Computed values

| crystal | symmetry | functional | result | measured |
|---|---|---|---|---|
| LiLu5S8 | P-1 | r²SCAN | net moment 0.00 μB per atom | - |
| delafossite GaCuO₂ | R3̄m, No. 166 | HSE | calculated band gap 2.44 eV | band gap = 2.55 eV (powder, optical absorption) |
| CoNa₄O₄ | P1̄, No. 2 | GGA-PBE | largest atomic moment 2.80 μB; magnetisation 0.00 T; lead of parallel spins over the best other order -22 meV per magnetic atom | - |
| CaSiO₄H₃Cl | P1, No. 1 | r2SCAN+rVV10 | net moment 0.00 μB per atom | - |
| Pb₂NaRbSe₃ | P1̄, No. 2 | HSE | calculated band gap 1.68 eV | - |
| NiLiN | P6̄m2, No. 187 | GGA-PBE | volume 13.0 Å³ per atom | - |
| WNbO₅Cl | P2₁, No. 4 | r2SCAN+rVV10 | energy of formation -2.42 eV per atom | - |
| Li₃MoO₅H | R3m, No. 160 | r2SCAN+rVV10 | energy of formation -2.08 eV per atom | - |